| crystal | space group | case | theory | remark | highest phonon wavenumber at q = 0 (without LO–TO splitting) [cm-1] | experiment |
|---|---|---|---|---|---|---|
| AuSrAs | P6_3/mmc, hexagonal | - | optB88-vdW | without LO-TO splitting | 157 | - |
| Ga2InAs3 | C222, orthorhombic | - | DFT-r2SCAN | without LO-TO splitting | 255 | - |
| Al2CuRh2 | P3m1, trigonal | - | PET-OMat-S (machine-learned potential) | without LO-TO splitting | 344 | - |
| CdBeGe2As4 | I-4, tetragonal | - | DFT-r2SCAN | without LO-TO splitting | 470 | - |
| PbSbNO2 | Ima2 | - | DFT (LDA) | without LO-TO splitting | 780 | - |
| Al4Ru5Mo | P4/mmm, tetragonal | - | DFT-PBEsol | without LO-TO splitting | 345 | - |
| ZrSc2Zn2 | I4/mmm, tetragonal | - | DFT-HSE06 | without LO-TO splitting | 199 | - |
| CdHg3STe3 | Amm2 | - | Stillinger-Weber (force field) | without LO-TO splitting | 335 | - |
| In2Ga4PSb5 | P3m1, trigonal | biaxially strained by +2.4% in the (11-20) plane | DFT-PBEsol | without LO-TO splitting | 317 | - |
| AlRhI6 | C2, monoclinic | - | SevenNet-0+D3(BJ) (machine-learned potential) | without LO-TO splitting | 213 | - |
| ScSi2 | Cmcm | - | CHGNet 0.3.0 (machine-learned potential) | doubtful: it relaxed to a cell whose proportions differ from the given one's by over 8%; without LO-TO splitting | 405 | - |
| GeSbTe3 | R3m, rhombohedral | -0.8% uniaxial deformation along [1-100] | DFT (LDA) | without LO-TO splitting | 187 | - |
| Sr2Li3NaTe4 | Cm, monoclinic | - | PET-MAD-S 1.6 (machine-learned potential) | without LO-TO splitting | 318 | - |
| SnGeSiO6 | P312, trigonal | biaxially strained by -3% in the (0001) plane | rigid-ion Morse (force field) | without LO-TO splitting | 944 | - |
| AuHfCl6 | P-1, triclinic | - | r2SCAN+D3(BJ) | without LO-TO splitting | 352 | - |
| YAsTe | P4/nmm, tetragonal | pressurized to 3 GPa | DFT-HSE06 | without LO-TO splitting | 198 | - |
| Pb6S3SeTe2 | C2/m, monoclinic | +3.6% shear, axes [010] and [100] | PET-OMat-S (machine-learned potential) | without LO-TO splitting | 183 | - |
| TaVP2 | P-3m1, trigonal | - | DFT-PBEsol | without LO-TO splitting | 420 | - |
| 6H-lead iodide | - | - | rVV10 | without LO-TO splitting | 121 | PbI2 (P-3m1): highest zone-centre phonon 93.97 cm⁻¹ (film, Raman spectroscopy) |
| Ga4Cu2Fe | I4/mmm, tetragonal | biaxially strained by -3% in the (100) plane | DFT-PBEsol | without LO-TO splitting | 334 | - |
| 4H-silicon carbide | - | biaxially strained by -1.5% in the (11-20) plane | DFT-PBEsol | without LO-TO splitting | 938 | unstrained SiC (3C (zinc blende), F-43m): highest zone-centre phonon 797.5 cm⁻¹ (292 K, FTIR reflectance) |
| SrZnO2 (strontium zinc oxide) | R-3m, rhombohedral | - | DFT-PBEsol | without LO-TO splitting | 759 | - |
| AlCuPdIr | F-43m, cubic | - | DFT-HSE06 | without LO-TO splitting | 292 | - |
| TiBaN2 | I-42d, tetragonal | pressurized to 5 GPa | DFT-r2SCAN | without LO-TO splitting | 880 | - |
| KHBr2 | R-3m, rhombohedral | -2.4% uniaxial deformation along [1-100] | DFT-r2SCAN | doubtful: the cell may not be fully relaxed; without LO-TO splitting | 833 | - |
| FeGa | Pm-3m | - | DFT (LDA) | without LO-TO splitting | 270 | - |
| InLu5 | P4/mmm, tetragonal | constrained to the Y5In lattice | SevenNet-0 (machine-learned potential) | without LO-TO splitting | 90 | - |
| CsCl-type ruthenium monosilicide | Pm-3m, cubic | +2.25% shear, axes [110] and [001] | DFT-HSE06 | without LO-TO splitting | 258 | - |
| Sn2GeSi2 | R-3m, rhombohedral | biaxially strained by +0.8% in the (0001) plane | PET-MAD-S 1.6 (machine-learned potential) | without LO-TO splitting | 403 | - |
| NbSnPb2O6 | R3m, rhombohedral | - | SevenNet-l3i5 (machine-learned potential) | without LO-TO splitting | 693 | - |
| Cu10SnGe | C2/m | - | PET-OMat-S (machine-learned potential) | without LO-TO splitting | 232 | - |
| Au3PS4 | P-43m, cubic | - | BLYP | without LO-TO splitting | 349 | - |